| Compound | Symmetry | System | Functional | Result | observed |
|---|---|---|---|---|---|
| cubic perovskite SrMnO3 | - | double counting: following, kelvin: 600 | PBEsol+DMFT at 600 K with no U on the anions, paramagnetic | DMFT gap in the paramagnetic phase 0.5 eV; largest long-time local moment (z component, paramagnetic DMFT) 2.7 μB; largest instantaneous local magnetic moment along one axis from DMFT 2.94 μB | SrMnO3 (4H hexagonal perovskite, P63/mmc): band gap = 2.5 eV (film, UV-Vis transmission) |
| rhombohedral Li2NiMn3O8 | R-3m, #166 | double counting: following, kelvin: 600 | PBEsol+DMFT at 600 K, paramagnetic | DMFT gap in the paramagnetic phase 2.1 eV; largest long-time local moment (z component, paramagnetic DMFT) 3.0 μB; largest instantaneous local magnetic moment along one axis from DMFT 3.14 μB | - |
| monoclinic MnCl3 | C2/m, #12 | double counting: following, kelvin: 600 | PBEsol+DMFT at 600 K with no U on the anions, paramagnetic | DMFT gap in the paramagnetic phase 0.7 eV; largest long-time local moment (z component, paramagnetic DMFT) 4.0 μB; largest instantaneous local magnetic moment along one axis from DMFT 4.11 μB | - |
| ScFe4Al8 | I4/mmm | double counting: fixed, kelvin: 600 | PBEsol+DMFT at 600 K with a fixed double counting, paramagnetic | DMFT gap in the paramagnetic phase 0.0 eV; mass enhancement m*/m from DFT+DMFT 2.6; electronic specific heat coefficient γ per formula unit from dynamical mean-field theory 136.4 mJ/(mol K²); largest long-time local moment (z component, paramagnetic DMFT) 1.0 μB; largest instantaneous local magnetic moment along one axis from DMFT 1.90 μB | - |
| hexagonal Ti4AlCO2 | P6_3/mmc, #194 | - | PBEsol+DMFT at 600 K with a fixed double counting, paramagnetic | DMFT gap in the paramagnetic phase 0.0 eV; mass enhancement m*/m from DFT+DMFT 1.2; electronic specific heat coefficient γ per formula unit from dynamical mean-field theory 14.3 mJ/(mol K²); largest instantaneous local magnetic moment along one axis from DMFT 1.61 μB; largest long-time local moment (z component, paramagnetic DMFT) 0.2 μB | - |
| Lu2Ni12P7 | P-6 | - | PBEsol+DMFT at 600 K with a fixed double counting, paramagnetic | DMFT gap in the paramagnetic phase 0.0 eV; mass enhancement m*/m from DFT+DMFT 1.3; electronic specific heat coefficient γ per formula unit from dynamical mean-field theory 28.7 mJ/(mol K²); largest instantaneous local magnetic moment along one axis from DMFT 1.01 μB; largest long-time local moment (z component, paramagnetic DMFT) 0.1 μB | - |
| hexagonal CoWN2 | P6_3/mmc, #194 | double counting: fixed, kelvin: 600 | PBEsol+DMFT at 600 K with a fixed double counting, paramagnetic | DMFT gap in the paramagnetic phase 0.0 eV; largest long-time local moment (z component, paramagnetic DMFT) 1.9 μB; largest instantaneous local magnetic moment along one axis from DMFT 2.16 μB | - |
| cubic V3Ni4Sb4 | P-43m, #215 | double counting: fixed, kelvin: 600 | PBEsol+DMFT at 600 K with a fixed double counting, paramagnetic | DMFT gap in the paramagnetic phase 0.0 eV; mass enhancement m*/m from DFT+DMFT 2.1; electronic specific heat coefficient γ per formula unit from dynamical mean-field theory 138.5 mJ/(mol K²); largest long-time local moment (z component, paramagnetic DMFT) 1.3 μB; largest instantaneous local magnetic moment along one axis from DMFT 2.26 μB | - |
| hexagonal FeNiP | P-62m, #189 | double counting: fixed, kelvin: 600 | PBEsol+DMFT at 600 K with a fixed double counting, paramagnetic | DMFT gap in the paramagnetic phase 0.0 eV; mass enhancement m*/m from DFT+DMFT 2.1; electronic specific heat coefficient γ per formula unit from dynamical mean-field theory 27.5 mJ/(mol K²); largest long-time local moment (z component, paramagnetic DMFT) 0.8 μB; largest instantaneous local magnetic moment along one axis from DMFT 1.79 μB | - |
| Mn2RuSi | F-43m | - | PBEsol+DMFT at 600 K with a fixed double counting, paramagnetic | DMFT gap in the paramagnetic phase 0.0 eV; largest instantaneous local magnetic moment along one axis from DMFT 3.20 μB; largest long-time local moment (z component, paramagnetic DMFT) 2.9 μB | - |
| cubic TlMoO3 | Fd-3m, #227 | double counting: following, kelvin: 600 | PBEsol+DMFT at 600 K, paramagnetic | DMFT gap in the paramagnetic phase 0.0 eV; mass enhancement m*/m from DFT+DMFT 1.6; electronic specific heat coefficient γ per formula unit from dynamical mean-field theory 33.4 mJ/(mol K²); largest long-time local moment (z component, paramagnetic DMFT) 0.6 μB; largest instantaneous local magnetic moment along one axis from DMFT 1.66 μB | - |
| VRhAs | Pnma | double counting: fixed, kelvin: 600 | PBEsol+DMFT at 600 K with a fixed double counting, paramagnetic | DMFT gap in the paramagnetic phase 0.0 eV; mass enhancement m*/m from DFT+DMFT 3.0; electronic specific heat coefficient γ per formula unit from dynamical mean-field theory 27.5 mJ/(mol K²); largest long-time local moment (z component, paramagnetic DMFT) 1.4 μB; largest instantaneous local magnetic moment along one axis from DMFT 2.30 μB | - |